{"formula": "trigonal ordered Sn₀.₂Si₀.₈C", "sg": "#156", "case": "N_C (site 3 of 5), on 1 of 20 sublattice sites", "xc": "GFN1-xTB (tight binding)", "computed largest spacing between adjacent energy levels near the Fermi level [eV]": 1.652, "computed HOMO-LUMO gap [eV]": 0.000}
{"formula": "rhombohedral Mg₂LaTaO₆", "sg": "#148", "case": "Ba_La, on 1 of 4 sublattice sites", "xc": "PBEsol", "computed largest spacing between adjacent energy levels near the Fermi level [eV]": 4.023, "computed HOMO-LUMO gap [eV]": 0.000}
{"formula": "orthorhombic GeTi₃O₈", "sg": "#71", "xc": "LDA", "computed largest spacing between adjacent energy levels near the Fermi level [eV]": 1.238, "computed HOMO-LUMO gap [eV]": 1.238}
{"formula": "monoclinic K₃NdP₂O₈", "sg": "#11", "case": "neutral V_O (site 3 of 6), 28 atoms per supercell", "xc": "PBEsol", "computed largest spacing between adjacent energy levels near the Fermi level [eV]": 0.920}
{"formula": "rock-salt NaCl", "sg": "Fm-3m", "xc": "HSE06@PBE", "computed largest spacing between adjacent energy levels near the Fermi level [eV]": 6.514, "computed HOMO-LUMO gap [eV]": 6.514, "experiment": "band gap = 9.0 eV (approximate, optical absorption)"}
{"formula": "cubic NiN₂O₆", "sg": "#205", "case": "neutral V_Ni, 36 atoms per supercell", "xc": "LAK", "remark": "doubtful", "computed largest spacing between adjacent energy levels near the Fermi level [eV]": 2.366}
{"formula": "MnGa2S4", "sg": "I-4", "xc": "PBE", "computed largest spacing between adjacent energy levels near the Fermi level [eV]": 1.153, "computed HOMO-LUMO gap [eV]": 1.153, "experiment": "band gap = 3.75 eV (single crystal, along c, spectroscopic ellipsometry)"}
{"formula": "monoclinic ordered Si₀.₅Ge₀.₅", "sg": "#15", "xc": "HSE06", "computed largest spacing between adjacent energy levels near the Fermi level [eV]": 1.223, "computed HOMO-LUMO gap [eV]": 1.223, "experiment": "Si0.5Ge0.5 (alloy, amorphous): optical gap = 1.43 eV (film, hydrogenated a-Si,Ge:H, about 50 at.% Ge, magnetron sputtered, Tauc plot)"}
{"formula": "trigonal Cd₂HgS₂Se", "sg": "#156", "xc": "r2SCAN", "computed largest spacing between adjacent energy levels near the Fermi level [eV]": 0.437, "computed HOMO-LUMO gap [eV]": 0.437}
{"formula": "Ga4Se3S", "sg": "P3m1", "case": "neutral Se vacancy (site 3 of 3), 32-atom cell", "xc": "HSE06", "computed largest spacing between adjacent energy levels near the Fermi level [eV]": 0.855, "computed HOMO-LUMO gap [eV]": 0.855}
{"formula": "rhombohedral ordered Ge₁.₅Si₁.₅N₄", "sg": "#166", "case": "S_N (next to 2 Ge and 2 Si), on 1 of 16 sublattice sites", "xc": "r2SCAN", "computed largest spacing between adjacent energy levels near the Fermi level [eV]": 1.167, "computed HOMO-LUMO gap [eV]": 0.000}
{"formula": "trigonal ordered GaTe₀.₂₅Se₀.₇₅", "sg": "#156", "xc": "HSE06@PBE", "computed largest spacing between adjacent energy levels near the Fermi level [eV]": 1.168, "computed HOMO-LUMO gap [eV]": 1.168}
{"formula": "trigonal ordered Ga₀.₅Al₀.₅N", "sg": "#156", "case": "neutral Gaᵢ, 48 atoms per supercell", "xc": "LDA", "computed largest spacing between adjacent energy levels near the Fermi level [eV]": 1.164, "computed HOMO-LUMO gap [eV]": 0.000}
{"formula": "Bi3SbSeTe5", "case": "sheet", "xc": "r2SCAN", "computed largest spacing between adjacent energy levels near the Fermi level [eV]": 1.097, "computed HOMO-LUMO gap [eV]": 1.097}
{"formula": "alpha-AlF₃", "sg": "#167", "case": "neutral V_F, 32 atoms per supercell", "xc": "HSE06@PBE", "computed largest spacing between adjacent energy levels near the Fermi level [eV]": 6.331, "computed HOMO-LUMO gap [eV]": 2.433, "total spin magnetic moment of the cell [μB]": 1, "largest atomic spin magnetic moment [μB]": 0.099, "experiment": "undoped AlF3 (R-3c): band gap = 11.0 eV (approximate value)"}
{"formula": "HfZrSi2O8", "sg": "C2/m", "case": "neutral Zr-on-Si antisite, 36-atom cell", "xc": "BLYP", "computed largest spacing between adjacent energy levels near the Fermi level [eV]": 2.796, "computed HOMO-LUMO gap [eV]": 2.796}